Calculated properties

Calculations on the (110) surface of LiCuFeSnS4 [I-4] with r2SCAN (remark: may be polar) yield a surface energy γ of 0.56 J m⁻².
With r2SCAN, we obtain for Sb2P3N7 [C2/c] a calculated density of 5.08 g/cc and a cohesive energy of 4.27 eV atom⁻¹.
With PBEsol, we obtain for rhombohedral Al6Zn11Na2 [#166] (wavelength: 633, thickness: 10) a colour coordinate b* of 0.0, a metric chroma (C*) of 0.0, a total solar absorptance of a smooth, flat surface of 19 %, a luminous transmittance in daylight (10 nm film) of 12 %, a hyperbolic window width ΔE of 0.00 eV and a polarization contrast in reflectance at 633 nm of 5 points.
Calculations on orthorhombic TaCs3Te4 [#62] (temperature: 300) with r2SCAN+rVV10 yield a κ_L,c(300 K) from DFT (r2SCAN) + phonon BTE of 0.16 W/(m K).
With r2SCAN+U, we obtain for PtHfTiO6 [P312] (temperature: 300) a phonon thermal conductivity in the c direction at room temperature from the BTE with r2SCAN+U force constants of 11.88 W/(m K).
Calculations on hexagonal Mn3LuB2 [#191] with r2SCAN yield a net spin moment of 1.10 μB per atom.
With r2SCAN+rVV10, we obtain for a (2 0 1) slab of orthorhombic diantimony trisulfide a surface energy γ of 0.30 J m⁻².
With r2SCAN, we obtain for a (1 0 0) slab of tetragonal CuMgAs [#120] (remark: may be polar) a surface energy γ of 0.87 J m⁻².
With HSE06, we obtain for orthorhombic Ge2As2S7 [#33] a computed band gap of 3.34 eV.
Calculations on monoclinic Al2GaP3 [#9] with r2SCAN yield an e-ph coupling parameter for 0.05 doped holes per atom using the r²SCAN functional of 0.27, a logarithmic average phonon frequency ω_log at 0.05 holes per atom in r2SCAN of 24.6 meV, an anisotropic T_c at a doping of 0.05 holes per atom (r2SCAN) of 0.0 K and a superconducting critical temperature T_c at a hole concentration of 0.05 per atom in r2SCAN of 0.0 K.
Calculations on hexagonal germanium(II) telluride [#186] with HSE06 with spin-orbit coupling yield a difference between the direct and fundamental band gaps (HSE06+SOC) of 0.62 eV and an E_g(HSE06) − E_g(HSE06+SOC) of 0.18 eV.
With r2SCAN, we obtain for calcite-type AlBO3 [R-3c] a computed band gap of 6.85 eV.
Calculations on rhombohedral thallium bismuth ditelluride [#166] with rev-vdW-DF2 yield a computed band gap of 0.32 eV.
Calculations on trigonal Ti8LiC7O2 [#164] with r2SCAN yield a smallest principal value of the plasma frequency tensor of 0.69 eV, a max. eigenvalue of the ω_p tensor of 3.45 eV, a ħω_p,a of 3.45 eV, a ħω_p,b of 3.45 eV, an unscreened plasma frequency along c of 0.69 eV and a root mean square Fermi velocity of 3.64 10⁵ m/s.
Calculations on orthorhombic SnAg3Ge3SiP6 [#23] with r2SCAN+rVV10 yield a net spin moment of 0.00 μB per atom.
Calculations on orthorhombic HfK2O3 [#36] with r2SCAN yield a computed direct band gap of 4.32 eV.
With r2SCAN, we obtain for rhombohedral YGeTe3 [#148] a calculated density of 5.12 g/cc and a cohesive energy of 3.85 eV atom⁻¹.
Calculations on monoclinic ordered NaIn0.5Ga0.5Ge2 [#9] with HSE06 yield a computed band gap of 0.79 eV.
With r2SCANh, we obtain for orthorhombic KHI2 [#71] a computed band gap of 4.37 eV.
With r2SCAN+rVV10, we obtain for BaMnSnBi [I4/mmm] a formation energy of -0.53 eV atom⁻¹.
With HSE06, we obtain for hexagonal magnesium telluride [#194] a computed direct band gap of 2.17 eV. Experiment gives MgTe (F-43m) a band gap of 3.6 eV.
Calculations on orthorhombic ScGeSbTe4 [#62] with r2SCAN yield a formation energy of -0.56 eV atom⁻¹.
With r2SCAN+U, we obtain for tetragonal WCu2O4 [#141] a rigidity modulus of 10 GPa and a modulus of elasticity of 27 GPa.
With PET-MAD, in a cluster expansion on structures that the potential relaxed and DFT didn't, we obtain for LiMg4Pd4GeSb3 [R3m] (pair: Ge Sb) a fraction of antisite defects at 1000 K (ML potential cluster expansion) of 75 % and a cluster-expansion ordering energy based on a machine-learned interatomic potential of 1 meV atom⁻¹.